First-principles data

[Stillinger-Weber (force field)] Zn3HgSe2Te2 (space group Pmm2), (001) plane strained biaxially by -0.5%: cell volume per atom = 26.7 Å^3/atom
[PBEsol] Ni3Co3Fe2 (space group P4mm), uniaxial [110] strain of -1.5%: cell volume per atom = 10.5 Å^3/atom
[MACE-MPA-0+D3(BJ) (machine-learned potential)] Zr5SiN8 (space group R-3m): cell volume per atom = 12.6 Å^3/atom
[LDA] full-Heusler AlFe2V, uniaxial [001] strain of -4.5%: cell volume per atom = 10.7 Å^3/atom
[PET-MAD-S 1.6+D3(BJ) (machine-learned potential)] ordered Ge0.75Si0.25O2 (space group P2/m): cell volume per atom = 8.9 Å^3/atom
[PBEsol] Hf2CaSrO6 (space group P4/mmm): cell volume per atom = 13.6 Å^3/atom
[PET-OMat-S (machine-learned potential)] PdTh2 (space group I4/mcm): cell volume per atom = 26.8 Å^3/atom; vs measured: volume 26.55 Å³/atom (diffraction)
[PET-MAD-S 1.6 (machine-learned potential)] Ga5N2As3 (space group Imm2): cell volume per atom = 17.5 Å^3/atom
[GFN1-xTB (tight binding)] NbPtSe4 (space group P2/m), at 2 GPa: cell volume per atom = 17.6 Å^3/atom
[MACE-MPA-0 (machine-learned potential)] GaAlBi2 (space group R3m): cell volume per atom = 32.8 Å^3/atom
[PBE+U] HgP2Cr2O8 (space group Fddd): cell volume per atom = 12.9 Å^3/atom
[PET-MAD-S 1.6 (machine-learned potential)] TiGa2O5 (space group C2/c), uniaxial [010] strain of +0.8%: cell volume per atom = 10.2 Å^3/atom
[GFN1-xTB (tight binding)] rocksalt AgCl: cell volume per atom = 21.7 Å^3/atom; vs measured: volume 21.33 Å³/atom (diffraction)
[r²SCAN] WMo3N2 (space group Imm2): cell volume per atom = 12.1 Å^3/atom
[PBE] GeSi2N4 (space group Pm), uniaxial [100] strain of +1%: cell volume per atom = 11.3 Å^3/atom
[r²SCAN] Sn2Ni3Sb2 (space group C2/m), (001) plane strained biaxially by +2%: cell volume per atom = 18.5 Å^3/atom